Calculated properties

Hf2Ti6C5 in #8, neutral V_Hf center (3-fold site), 26-atom cell, from the pure elements; DFT-r2SCAN; formation energy E_f 4.3 eV
BaZn2Sb2 in P-3m1, (11-20) surface, 9.1 Å film; HSE12s; computed min. direct gap 1.417 eV
HfZr5N5 in #2; DFT-r2SCAN; D(E) averaged from about 0.4 eV below to about 0.4 eV above EF 0.368 states/eV per atom
NaLaOsH6 in F-43m, Ba substituting for Na, 1 in 8; DFT-r2SCAN; ΔE_sub 1.0 eV
BaRh2In5 in #71, (010) surface plane, 11.7 Å film; DFT-r2SCAN; computed E_gap 0.0 eV
CaPd2Ag4 in #139, neutral Ag_i center, 28-atom cell; r2SCAN+SOC; D(E) averaged from about 0.4 eV below to about 0.4 eV above EF 0.328 states/eV per atom
NaFeF3 in Pnma; DFT-PBEsol; atomic volume 12 Å^3/atom [measured: NaFeF3 (Cmcm): volume = 11.95 Å³/atom (300 K, diffraction)]
Hf4C2AsS in #187, (11-20) surface plane, 8.4 Å film; DFT-PBEsol; D(E) averaged from about 0.2 eV below to about 0.2 eV above EF 0.439 states/eV per atom
VMnGaC in #164, neutral N_i center, 32-atom cell; WC; D(E) averaged from about 0.4 eV below to about 0.4 eV above EF 0.559 states/eV per atom; degree of spin polarisation around EF -17.54 %; maximum local spin moment 2.234 μB
NiCu2Sn4 in #12; PBEsol+DMFT; largest long-lived d-shell local moment in the paramagnetic state 0.023 μB; largest instantaneous d-shell magnetic moment 0.945 μB; mass enhancement m*/m 1.068
MgYPdAu in #216, (110) surface plane, 11.9 Å film; DFT-r2SCAN; specific surface energy 1.0 J/m^2
hafnium tungstate (HfW2O8) in #12; r2SCAN+D3(BJ) (remark: doubtful); harmonic mean of the directional hole effective masses 3.592 m0
CdHg2Zn3Se6 in #25; DFT-HSE06; computed maximum bandgap in the neighbourhood of the Fermi energy 1.155 eV; computed E_gap (HOMO-LUMO) 1.155 eV
NbMoCr4 in #216, vanadium on the Mo site, 1 in 4; GAM; ΔE_sub -0.1 eV
SrAuCuGe2 in #119, (100) surface plane, 10.9 Å film; mBEEF; WF 4.0 eV
LaY3Hf4O14 in R-3m; DFT-PBEsol; ΔEf -3.7 eV atom⁻¹
Mg3Ni4P4 in #12, Cu_Ni center, 1 in 12; DFT-r2SCAN; a 7.352 Å; unit cell dimension b 12.25 Å; unit-cell parameter c 3.770 Å; average distance from the dopant site to its 10 nearest neighbors 2.563 Å; volumetric strain based on volume per atom 0.751 %
LiTl2FeF6 in Fm-3m; DFT-PBEsol; maximum local spin moment 4.022 μB
chalcopyrite AgGaSe2 in I-42d; DFT (LDA); computed E_gap (HOMO-LUMO) 0.173 eV; computed maximum bandgap in the neighbourhood of the Fermi energy 0.296 eV [measured: band gap = 1.8 eV (powder, optical band gap)]
NaBaIrH6 in #216, neutral Na_Ir center, 72-atom cell; DFT (LDA); total magnetic moment per cell 2 μB; maximum local spin moment 0.194 μB
AuCu5Ga2 in #139; DFT-HSE06; D(E) averaged from about 0.4 eV below to about 0.4 eV above EF 0.239 states/eV per atom
GeSSe, As_Se center in a sheet, 5.56% As; r2SCAN+D3(BJ) (remark: doubtful); WF 3.9 eV
cesium tetraiodoferrate(III) (CsFeI4) in #14, Se_I center (site 4 of 4), 1 in 16; DFT-r2SCAN (remark: not the ground state); average nearest-neighbor distance at the doped site 2.306 Å; volumetric strain based on volume per atom 1.500 %
Ti4AuZn in #123; DFT-r2SCAN; atomic volume 16 Å^3/atom
Hf2VS3Se3 in #8; HSE12s; maximum local spin moment 1.845 μB
ZrPd3 in #139; DFT-r2SCAN; a 4.001 Å; unit-cell parameter c 8.075 Å
Nb3Mn8Ir in #156, neutral Nb_Mn center (site 1 of 4), 36-atom cell, from the pure elements; r2SCAN+rVV10; formation energy E_f 1.0 eV
In3GaPAs3 in P1, Sb substituting for As (next to 4 In), 1 in 12; DFT-PBEsol; ΔE_sub 0.5 eV
Lu5ScIrO12 in #1; DFT-PBEsol; polycrystalline longitudinal sound velocity 5.275 km/s; transverse acoustic velocity vT in polycrystalline form 2.790 km/s; θD from the mean sound velocity 401.6 K
GdCuGe in #194; DFT-PBEsol; D(E) averaged from about 0.4 eV below to about 0.4 eV above EF 0.448 states/eV per atom; degree of spin polarisation around EF 2.06 %; maximum local spin moment 7.002 μB
Ba2CuGa7 in P4mm; DFT-r2SCAN (remark: doubtful); D(E) averaged from about 0.4 eV below to about 0.4 eV above EF 0.331 states/eV per atom
Nb2Cu3Al in P63/mmc; DFT-PBEsol; D(E) averaged from about 0.4 eV below to about 0.4 eV above EF 1.108 states/eV per atom; degree of spin polarisation around EF -11.56 %; maximum local spin moment 0.277 μB